Hf2MoHg [Fm-3m, #225], (110)-oriented surface; the study of adsorption in HSE06+D4 (starting from r²SCAN's structures); adsorption energy of hydrogen from HSE06 with the D4 dispersion correction -1.331 eV
Nd5SiTe5 [C2/m, #12]; DFT-r2SCAN; equilibrium crystal shape (ECS) elongation 1.09; degree of flatness of the equilibrium particle shape 1.07; Wulff area fraction of the main facet family 36 %; mean specific surface energy of the Wulff polyhedron 0.48 J/m²; ΔE_f (5 nm particle) -1.451 eV per atom; Wulff crystal sphericity 0.83
Cs2MnS2 [Ibam, #72]; r²SCAN+rVV10; compression modulus 25 GPa
HfNb5C4 [C2/m, #12], (11-1)-oriented surface; DFT-r2SCAN; work function Φ 3.37 eV
YBi7V24O72 [C2, #5]; DFT-HSE06; calculated E_gap with SO coupling 3.77 eV
Ni3Se8 [R-3, #148]; DFT-PBEsol; net spin moment 0.00 Bohr magnetons per atom
Ti2ReIn [Fm-3m, #225]; DFT-r2SCAN; shear modulus 65 GPa; modulus of elasticity in tension 174 GPa
TiS3 [P2_1/m, #11]; HSE06+D3; ΔE_f -1.15 eV per atom
α-Li3AlH6, (01-12)-oriented surface; DFT-r2SCAN; surface formation energy 0.47 J/m²
RuPb [P2_13, #198]; DFT-r2SCAN (remark: the magnetic order is undecided); net spin moment 0.06 Bohr magnetons per atom
V5Si3 [I4/mcm, #140]; DFT-r2SCAN; lowest antisite pair formation energy 2.71 eV
Tc5Co2 [R-3m]; DFT-r2SCAN; volume per atom 13.6 Å³ per atom
TaMo2O6 [P42nm]; r²SCAN+U; mass density 7.30 g/cm^3; energy relative to competing phases 16 meV per atom
SrLa7Ti8Sb8O48 [C2, #5]; r²SCANh; volume per atom 13.6 Å³ per atom
MnRu16Si15 [Fm-3m, #225]; DFT-r2SCAN; volume per atom 12.4 Å³ per atom
SrMoO3 [Pnma, #62]; DFT-r2SCAN; ΔE_f -2.64 eV per atom; vs expt.: SrMoO3 (Pm-3m): formation enthalpy = -2.65 eV/atom (298 K)
spinel MgGa2O4 [Fd-3m]; HSE06 with spin-orbit coupling where it matters, over all directions; m_e* 0.31 m_e
Sr2SiO4 [Pnma], (301) surface; DFT-r2SCAN; surface formation energy 0.98 J/m²
SnTaO3 [C2], interstitial Al; the study of a defect (r²SCAN, against HSE06's band edges); formation energy of the defect with the Fermi level at mid-gap, under growth conditions that favour it -0.50 eV; ΔE_f of the interstitial (E_F at mid-gap, μ of the pure element) -4.35 eV
MgAl2S4 [R-3m, #166]; the study of doping limits (r²SCAN+rVV10, against HSE06's band edges); n-type Fermi-level limit below E_C 0.667 eV; p-type Fermi-level pinning energy above the valence-band maximum 1.08 eV
Ti2Ge3Si [C222_1, #20], interstitial argon atom (Ar(i)); DFT-r2SCAN (remark: with one Ge atom pushed out of its site, with the framework broken); Ar binding energy (one added atom) -8.47 eV
Mg4ZnSe5 [R3m]; r²SCAN+rVV10; mass density 3.67 g/cm^3; energy relative to competing phases 26 meV per atom; atomisation energy per atom 3.56 eV per atom
Cs3Fe2Cl9 [P-3m1]; r²SCAN+U+rVV10; max. atomic moment 3.98 Bohr magnetons; net magnetization 0.00 T; energy gain of the FM state over the most stable alternative spin configuration -64 meV per magnetic atom; vs expt.: Cs3Fe2Cl9 (P63/mmc): ordered moment = 4.23 μB (for Fe, at 1.6 K, by neutron diffraction, on a powder)
As4S5 [P21/m]; r²SCAN+rVV10; mass density 3.36 g/cm^3; energy relative to competing phases 9 meV per atom; atomisation energy per atom 3.23 eV per atom; vs expt.: density = 3.385 g/cm³ (uzonite)